- YPdInO4 [I4mm]: r2SCAN meta-GGA (remark: doubtful: it includes the strain energy of another functional's geometry) ΔEf -2.01 eV atom⁻¹
- Co5Pd2 [C2/m], biaxially strained by -1.5% in the (100) plane: DFT (PBEsol) N(E) within ~0.2 eV of EF 1.033 states/eV per atom, spin polarisation near the Fermi level -68.88 %, largest single-site spin moment (m_max) 1.766 μB, direction-averaged in-plane stress σip (positive for tension) -6.252 GPa
- Ga2AlN3 [P63mc]: DFT (PBE) computed minimum vertical band gap 2.540 eV; vs experimental value: Ga2AlN3 (alloy, P63mc): band gap = 4.09 eV (film, photoluminescence peak)
- cubic mercury telluride [F-43m], external pressure of 3 GPa: DFT (PBE) V/N 34.1 A^3/atom; vs experimental value: HgTe (F-43m) at ambient pressure: volume = 33.85 Å³/atom (diffraction)
- Pb6C5 [C2/m], on the lattice of Sn6C5: vdW-DF-cx computed energy gap 0.00 eV
- BaPtIn [P-6m2]: DFT (PBEsol) V/N 28.8 A^3/atom
- GeSb2S2Te2 [R3m]: rVV10 V/N 27.8 A^3/atom
- SnHfO4 [Cmmm]: DFT (PBEsol) V/N 12.3 A^3/atom
- Ta3VN4O4 [Cm], on the lattice of Ta3NbN4O4: DFT (PBEsol) computed energy gap 1.13 eV
- NiCu3 [I4/mmm]: r2SCAN meta-GGA N(E) within ~0.2 eV of EF 0.421 states/eV per atom, ⟨vF⟩ 5.941 10⁵ m/s
- LiCuH2 [P4/mmm]: MACE-MPA-0 (machine-learned potential) V/N 8.3 A^3/atom
- Ca2Ti2MnO8 [C2/m]: optB86b-vdW net spin moment 0.23 μB/atom